{"compound": "SnMg₆SiNF", "space_group": "F-43m", "method": "vdW-DF3-opt1", "formation enthalpy [eV/atom]": -0.76}
{"compound": "NiFr₂H₄", "space_group": "I4/mmm", "method": "PET-MAD-S 1.6 (machine-learned potential)", "cell volume per atom [Å3/atom]": 25.4}
{"compound": "Co4Ga3Sn", "space_group": "P4/mmm", "system": "+1.5% uniaxial strain along [100], other dimensions held", "method": "GGA-PBEsol", "density of states within about 0.2 eV of the Fermi energy [states/eV per atom]": 0.703, "strain energy [meV atom⁻¹]": 2.189, "uniaxial stress (tension positive) [GPa]": 3.663}
{"compound": "GeF₄", "space_group": "Fdd2", "expt.": "GeF4 (I-43m): volume = 16.50 Å³/atom (diffraction)", "method": "r²SCAN+D3(BJ)", "remark": "doubtful: it relaxed to a cell whose proportions differ from the given one's by over 8%", "cell volume per atom [Å3/atom]": 15.5}